Calculated properties

[vdW-DF3-opt2] NaSnTe in P-3m1: total magnetic moment per atom = 0.00 μB per atom
[r2SCAN meta-GGA] Mo-Al compound MoAl in P4/mmm, tetragonal: V/N = 15.2 Å³/atom
[r2SCAN+rVV10] BaSnN2 in R-3m: formation energy per atom = -0.31 eV atom⁻¹
[r2SCAN+rVV10] lanthanum zinc arsenide La4Zn3As8 in P-42m, tetragonal: largest principal plasma frequency = 5.44 eV, range of the plasma energy ħω_p over all directions (highest minus lowest) = 4.28 eV
[r2SCAN meta-GGA] zirconium monoarsenide in Fm-3m, cubic: V/N = 20.3 Å³/atom [measured: ZrAs (P63/mmc): volume = 20.16 Å³/atom (diffraction)]
[r2SCAN's bands with HSE06's correction to the gap (without spin-orbit coupling)] Ruddlesden-Popper Ba2SnO4 in I4/mmm, temperature: 300, carriers: electrons, doping: 19: calculated electronic band gap of the bands employed = 4.45 eV
[r2SCANh] SnGeP4 in Pnma: calculated band gap = 1.67 eV
[isotropic Eliashberg theory in PBEsol] TiSiS in I4/mmm, tetragonal: superconducting Tc within the isotropic approximation to Eliashberg theory = 0.0 K
[r2SCAN meta-GGA] tantalum diantimonide in C2/m, monoclinic: density = 10.33 g/cm³, energy relative to the most stable decomposition products = -55 meV/atom, cohesive energy of the solid = 4.53 eV atom⁻¹, total DOS at the Fermi energy = 0.11 per eV per atom
[r2SCAN+rVV10] beta-MnS in F-43m: formation energy per atom = -1.10 eV atom⁻¹ [measured: formation enthalpy = -47.6 kcal/mol (β, sphalerite, 298 K)]
[r2SCAN meta-GGA] Mg-Ag compound MgAg2 in Cmcm, orthorhombic: total magnetic moment per atom = 0.00 μB per atom
[DFT (PBEsol)] lithium platinum fluoride Li2PtF in R-3m, rhombohedral: minimum eigenvalue of the electron-phonon resistivity tensor ρe-ph at 300 K = 4.70 μΩ-cm, maximum-to-minimum directional resistivity ratio = 46.36, resistivity due to phonon scattering at 77 K, calculated with Ziman's formula = 1.13 μΩ-cm, phonon-limited temperature coefficient of resistivity α (300 K) = 0.36 % per K, τ_Drude(300 K) = 24.1 fs, plasma frequency (PBEsol) = 5.39 eV
[r2SCAN meta-GGA] Ni-Ga compound NiGa in P6/mmm, hexagonal: solar absorptance αs (flat surface) = 36 %, plasmonic FOM (−Re ε/Im ε) at 555 nm = 0.50, optical reflectance for 555 nm light = 61 %, visible light transmittance of a film 10 nm thick = 29 %, difference in reflectivity between polarization directions at a wavelength of 555 nm = 14 points, ωp,mid/ωp,max (principal values) = 0.35
[PBEsol, for the best-conducting or the mean polarisation] Au-Ga compound AuGa5 in I4/mcm, tetragonal, wavelength: 633, thickness: 10: Epl of the lowest plasmon mode (best-conducting or average polarization) = 14.05 eV
[r2SCAN with spin-orbit coupling] KSbTe in P4/nmm, tetragonal: Eg (r2SCAN+SOC) = 0.00 eV, r2SCAN topological gap = 0.00 eV
[r2SCAN meta-GGA] tantalum niobium nitride Ta3NbN6 in Cmm2, orthorhombic: formation energy per atom = -1.22 eV atom⁻¹